Simulation summary

| compound | symmetry | case | theory | remark | result | experimental value |
|---|---|---|---|---|---|---|
| PtZnZr | P-62m, No. 189 | - | rSCAN | - | density of states within about 0.4 eV of the Fermi level 0.607 states/eV per atom | - |
| AlBGa2N4 | P3m1, No. 156 | - | HSE06 | - | lowest optical phonon at the zone centre (negative if imaginary) 117.9 cm⁻¹ | - |
| InMgPdRu | F-43m, No. 216 | - | LDA | - | density of states within about 0.2 eV of the Fermi level 0.404 states/eV per atom; mean Fermi velocity 5.679 10⁵ m/s | - |
| HfGaZn | Imma | - | LDA | - | volume 15 Å³/atom | - |
| Ta4Cr | R-3m | - | HSE06 | - | volume 17 Å³/atom | - |
| AuCu4In2Sn | Pmm2, No. 25 | - | PET-OMAD-S (machine-learned potential) | doubtful: the cell and its end members may not have kept one structure | energy of mixing from AuCu4Sn3 and AuCu4In3 in the Pmm2 structure -6.974 meV/atom | - |
| GeOSc2 | P6_3/mmc, No. 194 | - | PBEsol | - | phonon-limited resistivity at 300 K 35 μΩ cm | - |
| CuIn3Sr2 | Cm, No. 8 | at the lattice parameters of Sr2AuIn3 | r2SCAN+SOC | - | density of states within about 0.2 eV of the Fermi level 0.506 states/eV per atom | - |
| CdF6Pb | R-3, No. 148 | - | MN12-SX | - | calculated smallest direct gap 4.243 eV | - |
| rhombohedral AlLaO3 | R-3c, No. 167 | (0001) in-plane biaxial strain of -1.5% | vdW-DF-cx | - | volume 11 Å³/atom | unstrained AlLaO3 (R-3c): volume = 10.85 Å³/atom (diffraction) |
| AgAuCuS4Sb | P222, No. 16 | - | r²SCAN | - | mean electron effective mass 0.91 m_e | - |
| RbCuSe | P63/mmc | on the lattice of KCuSe | PBEsol | - | calculated band gap 0.4 eV | - |
| Hf3S5Se | R3, No. 146 | - | DD-PBE0 | - | calculated band gap 1.7 eV | Hf3S5Se (alloy, P-3m1): band gap = 1.73 eV (300 K, optical absorption edge) |
| KNa2O4V | I-42m, No. 121 | at 2.5 GPa | PET-MAD-S 1.6 (machine-learned potential) | - | lowest optical phonon at the zone centre (negative if imaginary) 148.4 cm⁻¹ | - |
| CoMo3 | C2/m, No. 12 | - | rev-vdW-DF2 | - | density of states within about 0.4 eV of the Fermi level 1.125 states/eV per atom; spin polarisation near the Fermi level -15.01 %; largest spin moment on one atom 1.145 μB | - |
| LaPt2Ge2 | I4/mmm | - | LDA | - | density of states within about 0.2 eV of the Fermi level 0.621 states/eV per atom | - |